Calculated properties

PBEsol+DMFT predicts that A-site-ordered perovskite CaO$_{12}$Pd$_{3}$V$_{4}$ has a largest lasting moment of a d shell in the paramagnet of 0.542 μB and a largest instantaneous moment of a d shell of 1.538 μB.
CHGNet 0.3.0 (machine-learned potential) predicts that rhombohedral F$_{6}$HfMn (R-3, No. 148) has a bulk modulus of 20 GPa.
MGGAC gives a (001)-oriented monoclinic IrO$_{4}$Sr surface (C2/c, No. 15) (thickness t = 7.6 Å) a theoretical band gap of 0.00 eV.
DFT-PBEsol predicts that rhombohedral Pb$_{4}$Se$_{4}$SnTe (R-3m, No. 166) (remark: doubtful: the gap is so narrow that the bands may be crossed or inverted) has a theoretical smallest direct gap of 0.067 eV. In the lab, Pb4Se4SnTe (alloy, Fm-3m) shows a band gap of 0.14 eV (300 K, handbook value).
DFT-HSE06 predicts that a (110)-oriented orthorhombic CoTa surface (Cmcm, No. 63) (thickness t = 12.7 Å) has a theoretical band gap of 0.00 eV.
r2SCAN+rVV10 predicts that a neutral La-site vacancy in tetragonal BaCu$_{4}$FeLa$_{4}$O$_{13}$ (P4/m, No. 83) (46-atom supercell) has a density of states within about 0.4 eV of the Fermi level of 0.166 states/eV per atom, a spin polarisation near the Fermi level of 10.49 %, a net spin moment of the cell of 9.319 μB and a largest spin moment on one atom of 3.468 μB.
DFT-PBEsol predicts that monoclinic Au$_{2}$Ga$_{2}$Mg$_{2}$Zr (C2/m, No. 12) has a theoretical band gap of 0.00 eV.
HSE12+SOC gives a (010)-oriented monoclinic ordered Sc$_{0.75}$Ga$_{0.25}$N surface (C2/m, No. 12) (thickness t = 4.7 Å) an ionization energy of 4.19 eV.